First-principles data

Compound  Symmetry  System  Theory  Result  observed
hexagonal tantalum diboride  -  under 2 GPa pressure  DFT-PBEsol  electron-phonon resistivity at 300 K 9.1 micro-ohm cm  TaB2 (P6/mmm) at ambient pressure: resistivity = 14 μΩ cm (295 K, handbook value)
C  Fd-3m  at 12 GPa  non-SCC DFTB (tight binding)  volume per atom 5.5 Å³/atom  C (Fd-3m) at ambient pressure: volume = 5.67 Å³/atom (303 K, diffraction)